Computed values

## wolframite-type MnMoO$_4$ (P2/c), -0.75% biaxial strain in the (001) plane
PBEsol results
magnetic moment: 0.83 μB per atom

## tin iridium fluoride SnIrF$_6$ (R$\bar{3}$)
LDA results
remark: doubtful: it includes the strain energy of another functional's geometry
ΔH$_f$: -1.96 eV atom⁻¹

## iron boride FeB$_2$ (R$\bar{3}$m)
PBEsol results
electronic DOS in a window of about ±0.2 eV centered on the Fermi energy: 0.583 states/eV per atom

## SnPbSSe (P2/m)
MS-B86bl results
ΔH$_f$: -0.37 eV atom⁻¹

## AtBr$_2$F (Cmc2$_1$)
TASK results
theoretical band gap: 1.81 eV

## MnFeHfGa$_2$ intermetallic (I$\bar{4}$m2)
HSE06 results
electronic DOS in a window of about ±0.2 eV centered on the Fermi energy: 0.445 states/eV per atom
near-E$_F$ spin polarization: -11.08 %
max. atomic spin moment m$_s$: 4.020 μB

## GaAsO$_4$ (P2$_1$/c)
PBEsol results
lowest optical phonon frequency at Γ (imaginary shown as negative): 127.8 cm^-1

## PtNi intermetallic (R$\bar{3}$m)
WC results
magnetic moment: 0.48 μB per atom
experiment: Ni0.5Pt0.5 (alloy, Fm-3m): saturation moment per atom = 0.22 μB (average moment per atom)